How well do first-principles methods describe Y2GeI2 (R-3m)?

### Lattice constant c
| source | value | notes |
|---|---|---|
| PBE+D3(BJ) | 31.32 Å | calculated |
| measured | 31.48 Å | 3-layer polytype |

### Lattice constant a
| source | value | notes |
|---|---|---|
| PBE+D3(BJ) | 4.187 Å | calculated |
| measured | 4.213 Å | 3-layer polytype |